Calculated properties

When a 2D sheet of 3R-niobium(IV) selenide (4-layer-thick film) is calculated with PBE+D3(BJ), the cleavage energy is 0.62 J/m².

We ran PET-OMat-S (machine-learned potential) on the (010) surface plane of TiAl (titanium monoaluminide) [C2/m, #12] (film thickness 10.2 Å) and found that its surface formation energy is 1.85 J/m².

We ran DFT-LDA on a neutral Te-on-Zr antisite defect in SnZrTe [P4/nmm, #129] (24-atom supercell, referenced to the pure elements) and found that its defect formation enthalpy ΔH<sub>f</sub> is 3.88 eV.

When a sheet of InS [C2/m] (2 layers) is calculated with PBEsol+D3(BJ), the E<sub>vac</sub> − E<sub>VBM</sub> is 5.84 eV.

When Sb substituting for Bi in Ba4Bi3 [I-43d] (1 in 12) is calculated with GGA-PBEsol (remark: doubtful), the electronic DOS in a window of about ±0.4 eV centered on the Fermi energy is 0.610 states/eV per atom.

When In<sub>3</sub>AlP<sub>2</sub>Sb<sub>2</sub> [Fmm2, #42] is calculated with PET-MAD-S 1.6 (machine-learned potential), the heat of formation is -0.29 eV atom⁻¹.

We ran PW91 on a neutral Na-on-In antisite defect in InNaSe<sub>2</sub> [R-3m, #166] (calculated in a cell of 28 atoms) and found that its computed largest gap near E<sub>F</sub> is 1.359 eV and its computed occupied-unoccupied gap is 0.000 eV.

We ran GGA-PBE on the (11-20) surface of ZnSnN2 [P-6m2] (5.5 Å film) and found that its electronic DOS in a window of about ±0.2 eV centered on the Fermi energy is 0.323 states/eV per atom.

We ran r²SCAN on the Mo<sub>2</sub>W(010) surface [C2/m, #12] (film thickness 4.4 Å) and found that its work function Φ is 4.47 eV.

When the CoFeB<sub>2</sub>(100) surface [Pmn2<sub>1</sub>, #31] (film thickness 7.5 Å) is calculated with GGA-PBE, the work function Φ is 4.98 eV.

We ran optB88-vdW on a neutral Ga-on-In antisite defect in GaInS<sub>3</sub> [R32, #155] (30-atom supercell, referenced to the pure elements) (remark: doubtful: it includes the strain energy of another functional's geometry) and found that its defect formation enthalpy ΔH<sub>f</sub> is 0.05 eV.

When CdTe (cadmium(II) telluride) is calculated with HSE06@PBE, the computed smallest valence-to-conduction band gap at the same k-point is 1.459 eV. As measured, it has a band gap of 1.5 eV (zinc blende).

When the Zn<sub>5</sub>S<sub>2</sub>Se<sub>2</sub>Te(100) surface [Imm2, #44] (film thickness 4.0 Å) is calculated with PET-OMAD-S (machine-learned potential), the surface formation energy is 0.33 J/m².

When a 2D sheet of FeOCl (ferric oxychloride) [Pmmn, #59] (1-layer) is calculated with DFT-LDA (remark: not the ground state), the work function Φ is 6.22 eV.

When the (010) surface plane of Au<sub>2</sub>O<sub>3</sub> (digold trioxide) [Fdd2, #43] (film thickness 9.6 Å) is calculated with BLYP (remark: doubtful: it includes the strain energy of another functional's geometry), the surface formation energy is 1.02 J/m².

We ran DFT-LDA on Sb2STe2 [R3m] (remark: doubtful) and found that its electron band mass is 0.13 m_0.

We ran DFT-LDA on V<sub>2</sub>CN [P4/mmm, #123] and found that its electronic DOS in a window of about ±0.4 eV centered on the Fermi energy is 0.678 states/eV per atom.

We ran AM05 on the (010) surface of LiBO2 [P21/c] (6.6 Å film) and found that its computed band gap is 5.72 eV. In experiments on bulk LiBO2 (P21/c), the optical gap is 7.56 eV (vacuum-UV transmission cutoff).

When a (111)-oriented film of Ta (tantalum metal) (thickness ≈ 10 Å) is calculated with GGA-PBEsol, the electronic DOS in a window of about ±0.2 eV centered on the Fermi energy is 1.251 states/eV per atom.

We ran GGA-PBEsol on a neutral Ge vacancy (next to 2 Si and 2 Sn) in SnSi3Ge4 [Pmm2] (32-atom cell) and found that its average outward displacement of the defect's nearest neighbors is -0.373 Å and its maximum host-atom displacement is 0.556 Å.

We ran DFT-LDA on the (11-20) surface of GaBP2 [R3m] (3.5 Å film) (remark: doubtful: it includes the strain energy of another functional's geometry) and found that its surface formation energy is 0.68 J/m².

We ran GGA-PBEsol on the (110) surface plane of GaP (gallium(III) phosphide) (film thickness 5.8 Å) and found that its surface formation energy is 0.92 J/m². In experiments on it, the surface energy is 1.5 J/m² (single crystal, (110) face, indentation bend fracture).

When the (100) surface of Ga2NP [Pmn21] (5.2 Å film) is calculated with GGA-PBEsol, the average distance from each atom to its closest neighbor is 1.997 Å, the film thickness measured between the outermost atomic centers is 4.283 Å and the shortest nearest-neighbor distance is 1.853 Å.

We ran PBE0@PBE on Ge<sub>2</sub>NBr [Pmn2<sub>1</sub>, #31] and found that its computed band gap is 2.03 eV.

We ran PBE+D3 on a Ga atom occupying a Sn lattice site (site 1 of 3) in Sn<sub>3</sub>GeO<sub>8</sub> [P2, #3] (1 in every 6 substituted) (remark: doubtful: it includes the strain energy of another functional's geometry) and found that its substitution energy is 1.08 eV.

When the NbTaP<sub>2</sub>(010) surface [Pc, #7] (film thickness 9.4 Å) is calculated with GGA-PBEsol, the work function Φ is 4.04 eV.

When the (100) surface of orthorhombic NiGe [Pnma] (7.9 Å film) is calculated with DFT-LDA, the average distance from each atom to its closest neighbor is 2.322 Å, the film thickness measured between the outermost atomic centers is 7.070 Å and the shortest nearest-neighbor distance is 2.287 Å.

When the (10-10) surface plane of AlN (aluminium nitride) (film thickness 13.5 Å) is calculated with GGA-PBE, the conduction band minimum below the vacuum level is 2.98 eV. In experiments on AlN (P63mc), the electron affinity is 1.9 eV.

We ran GGA-PBE on a neutral Al vacancy (4-fold site) in BaAl4 [I4/mmm] (25-atom cell) and found that its electronic DOS in a window of about ±0.4 eV centered on the Fermi energy is 0.327 states/eV per atom.

When a substitutional In dopant in Ge (germanium) (1 in every 32 substituted) is calculated with SevenNet-l3i5 (machine-learned potential), the substitution energy is 0.45 eV.

We ran GGA-PBE on a Si atom occupying an Al lattice site in 2H-copper(I) aluminate (1 in every 8 substituted) and found that its computed largest gap near E<sub>F</sub> is 1.324 eV and its computed occupied-unoccupied gap is 0.000 eV.

When the HgBe<sub>3</sub>S<sub>2</sub>Se<sub>2</sub>(11-20) surface [R3m, #160] (film thickness 5.5 Å) is calculated with GGA-PBE, the E<sub>vac</sub> − E<sub>VBM</sub> is 5.69 eV.